{"formula": "triclinic In2Ga2P3As", "sg": "P1", "xc": "HISS", "calculated largest energy gap near the Fermi level [eV]": 1.605, "calculated energy separation between the highest filled and lowest empty states [eV]": 1.605}
{"formula": "tetragonal ordered In0.8Al0.2Sb", "sg": "I-4", "case": "Cd-for-Al substitution (CdAl), substitution level 1/4", "xc": "hybrid DFT (HSE06)", "remark": "doubtful: the k-mesh, or the interpolation on it, may be too coarse", "calculated largest energy gap near the Fermi level [eV]": 0.553}
{"formula": "corundum-type In2O3", "sg": "R-3c", "case": "Fe substituting for In, 1 in 16", "xc": "DD-r²SCANH", "calculated largest energy gap near the Fermi level [eV]": 3.624, "calculated energy separation between the highest filled and lowest empty states [eV]": 3.624, "net magnetic moment of the simulation cell (spin only) [μ_B]": 5, "maximum spin magnetic moment on a single atom [μ_B]": 4.279, "measured": "undoped In2O3 (corundum (α), R-3c): optical gap 3.7 eV"}
{"formula": "cubic Ba2ZrTiO6", "sg": "Fm-3m", "xc": "hybrid DFT (HSE06)", "calculated largest energy gap near the Fermi level [eV]": 3.883, "calculated energy separation between the highest filled and lowest empty states [eV]": 3.883, "measured": "Ba2ZrTiO6 (alloy, Pm-3m): band gap 3.3 eV (diffuse reflectance)"}
{"formula": "orthorhombic Li5PS4Cl2", "sg": "Amm2", "case": "Bi-for-S substitution (BiS) (4-fold site), 25% Bi doping", "xc": "hybrid DFT (HSE06)", "remark": "doubtful: the run may have ended in a false, metastable or unconverged electronic or spin state", "calculated largest energy gap near the Fermi level [eV]": 1.435, "calculated energy separation between the highest filled and lowest empty states [eV]": 0.000, "net magnetic moment of the simulation cell (spin only) [μ_B]": 0.004, "maximum spin magnetic moment on a single atom [μ_B]": 0.002}
{"formula": "CuAu-ordered copper indium sulfide", "case": "Al-for-In substitution (AlIn), substitution level 1/8", "xc": "B3LYP", "calculated largest energy gap near the Fermi level [eV]": 1.599, "calculated energy separation between the highest filled and lowest empty states [eV]": 1.599, "measured": "undoped CuInS2 (I-42d): band gap 1.39 eV (powder, diffuse reflectance)"}
{"formula": "Na3TeH", "sg": "Pm-3m", "xc": "hybrid DFT (HSE06)", "calculated largest energy gap near the Fermi level [eV]": 3.533, "calculated energy separation between the highest filled and lowest empty states [eV]": 3.533}
{"formula": "theta-alumina", "sg": "C2/m", "case": "P-for-Al substitution (PAl) (6-fold site), substitution level 1/12", "xc": "hybrid DFT (HSE06)", "calculated largest energy gap near the Fermi level [eV]": 4.418, "calculated energy separation between the highest filled and lowest empty states [eV]": 4.418, "measured": "undoped Al2O3 (θ, C2/m): band gap 7.4 eV"}
{"formula": "orthorhombic Ag3NbSe2Te2", "sg": "Cmm2", "case": "neutral antisite Nb on the Te sublattice (NbTe), 32-atom simulation cell", "xc": "HISS", "calculated largest energy gap near the Fermi level [eV]": 0.897, "calculated energy separation between the highest filled and lowest empty states [eV]": 0.897, "net magnetic moment of the simulation cell (spin only) [μ_B]": 3, "maximum spin magnetic moment on a single atom [μ_B]": 2.176}
{"formula": "BaZrO3", "sg": "I4/mcm", "xc": "optB88-vdW", "calculated largest energy gap near the Fermi level [eV]": 3.389, "calculated energy separation between the highest filled and lowest empty states [eV]": 3.389, "measured": "BaZrO3 (cubic perovskite, Pm-3m): band gap 5.3 eV"}
{"formula": "MgCdZnS3", "sg": "Cm", "case": "neutral S vacancy (next to 2 Cd, 1 Mg and 1 Zn), 36-atom cell", "xc": "hybrid DFT (HSE06)", "calculated largest energy gap near the Fermi level [eV]": 2.838, "calculated energy separation between the highest filled and lowest empty states [eV]": 2.838}
{"formula": "rhombohedral Zn7S6Se", "sg": "R3m", "case": "neutral vacant S site (VS) (site 4 of 6), 42-atom simulation cell", "xc": "hybrid DFT (HSE06)", "calculated largest energy gap near the Fermi level [eV]": 2.607, "calculated energy separation between the highest filled and lowest empty states [eV]": 2.607}
{"formula": "rhombohedral B2NP", "sg": "R3m", "xc": "DFT (LDA)", "calculated largest energy gap near the Fermi level [eV]": 0.242, "calculated energy separation between the highest filled and lowest empty states [eV]": 0.242}
{"formula": "rhombohedral Mg3WO6", "sg": "R-3", "case": "S-for-O substitution (SO) (site 1 of 2), 8.33% S doping", "xc": "hybrid DFT (HSE06)", "calculated largest energy gap near the Fermi level [eV]": 3.753, "calculated energy separation between the highest filled and lowest empty states [eV]": 3.753}
{"formula": "rhombohedral LiLa2FeO6", "sg": "R-3", "case": "Pt-for-Li substitution (PtLi), substitution level 1/4", "xc": "DD-RSH-CAM", "remark": "not the ground state", "calculated largest energy gap near the Fermi level [eV]": 1.742, "calculated energy separation between the highest filled and lowest empty states [eV]": 1.742, "net magnetic moment of the simulation cell (spin only) [μ_B]": 15, "maximum spin magnetic moment on a single atom [μ_B]": 3.856}
{"formula": "tetragonal KLaTi2O6", "sg": "P4/mmm", "case": "N-for-O substitution (NO) (site 2 of 3), 16.7% N doping", "xc": "hybrid DFT (HSE06)", "calculated largest energy gap near the Fermi level [eV]": 1.087, "calculated energy separation between the highest filled and lowest empty states [eV]": 0.000, "net magnetic moment of the simulation cell (spin only) [μ_B]": 1, "maximum spin magnetic moment on a single atom [μ_B]": 0.685}